{"formula": "LiSn2O6H3", "sg": "Pmn2_1, No. 31", "xc": "r2SCAN+rVV10", "volume [Å³ per atom]": 9.0}
{"formula": "Ga3Y", "sg": "P6_3/mmc, No. 194", "xc": "r2SCAN", "volume [Å³ per atom]": 19.2}
{"formula": "ScDyCaO4", "sg": "Pnma, No. 62", "xc": "r2SCAN", "volume [Å³ per atom]": 12.7}
{"formula": "ThSc2N3", "sg": "P-3m1, No. 164", "xc": "r2SCAN", "volume [Å³ per atom]": 13.3}
{"formula": "AlYSiTe", "sg": "P-3m1, No. 164", "xc": "r2SCAN+rVV10", "volume [Å³ per atom]": 26.0}
{"formula": "Pd3Ca", "sg": "P6_3/mmc, No. 194", "xc": "r2SCAN", "volume [Å³ per atom]": 17.2}
{"formula": "Mn3ZnB4", "sg": "Pmmm", "xc": "r2SCAN", "volume [Å³ per atom]": 9.1}
{"formula": "AgVMoO8Te", "sg": "P-1, No. 2", "xc": "r2SCAN", "volume [Å³ per atom]": 15.1}
{"formula": "SrBa2TeO6", "sg": "I4/m, No. 87", "xc": "r2SCAN+rVV10", "volume [Å³ per atom]": 15.7}
{"formula": "Pb3Zr12O10", "sg": "Fm-3m", "xc": "r2SCAN", "volume [Å³ per atom]": 15.6}
{"formula": "Cs5Na13B6O18", "sg": "P1, No. 1", "xc": "r2SCAN", "volume [Å³ per atom]": 14.2}
{"formula": "Y6Cu23", "sg": "Fm-3m", "xc": "r2SCAN", "volume [Å³ per atom]": 15.1}
{"formula": "ordered Ge0.25Si0.75C", "sg": "P6_3mc, No. 186", "xc": "r2SCAN+rVV10", "volume [Å³ per atom]": 10.7}
{"formula": "PbSr3Se4", "sg": "Pm-3m, No. 221", "xc": "r2SCAN+rVV10", "volume [Å³ per atom]": 30.0}
{"formula": "SnBe7Cu16Ge8Te32", "sg": "P-4, No. 81", "xc": "HSEsol", "volume [Å³ per atom]": 25.7}
{"formula": "SnCdBr4", "sg": "C2/m, No. 12", "xc": "r2SCAN+rVV10", "volume [Å³ per atom]": 31.4}
{"formula": "ordered In0.25Al0.75P", "sg": "I-42m, No. 121", "xc": "r2SCAN", "volume [Å³ per atom]": 21.7}
{"formula": "γ-CuBr", "sg": "F-43m, No. 216", "xc": "r2SCAN", "volume [Å³ per atom]": 22.5, "experiment": "volume = 23.03 Å³/atom (diffraction)"}
{"formula": "VAcO4", "sg": "Pnma, No. 62", "xc": "r2SCAN+rVV10", "volume [Å³ per atom]": 14.1}
{"formula": "In8Ga7SbP16", "sg": "R3m", "xc": "r2SCANh", "volume [Å³ per atom]": 23.3}
{"formula": "InPtTh", "sg": "P-62m, No. 189", "xc": "r2SCAN", "volume [Å³ per atom]": 23.3}
{"formula": "W2Ti21O48", "sg": "Pmm2, No. 25", "xc": "r2SCAN+U", "volume [Å³ per atom]": 10.6}
{"formula": "L12 Co3Nb", "xc": "r2SCAN", "volume [Å³ per atom]": 11.9}
{"formula": "ZnBiO2F", "sg": "P4mm, No. 99", "xc": "r2SCAN+rVV10", "volume [Å³ per atom]": 14.1}
{"formula": "Mg2In4SeS7", "sg": "Cm", "xc": "r2SCAN+rVV10", "volume [Å³ per atom]": 22.4}
{"formula": "TiHf8ScN12", "sg": "P-1, No. 2", "xc": "r2SCAN", "volume [Å³ per atom]": 12.3}
{"formula": "Pd3Ni18Ta7", "sg": "P2_1/m, No. 11", "xc": "r2SCAN", "volume [Å³ per atom]": 12.5}
{"formula": "Ti2GaLiN4", "sg": "I-4, No. 82", "xc": "HSE06", "volume [Å³ per atom]": 11.7}
{"formula": "karelianite (V2O3)", "xc": "r2SCAN+rVV10", "volume [Å³ per atom]": 9.8, "experiment": "volume = 9.88 Å³/atom (diffraction)"}
{"formula": "ErCs3As2", "sg": "Pccm, No. 49", "xc": "r2SCAN", "volume [Å³ per atom]": 43.4}
{"formula": "Al8NiHf3", "sg": "C2/m, No. 12", "xc": "r2SCAN", "volume [Å³ per atom]": 16.2}
{"formula": "YSbO3", "sg": "P2_1/c, No. 14", "xc": "r2SCAN", "volume [Å³ per atom]": 16.8}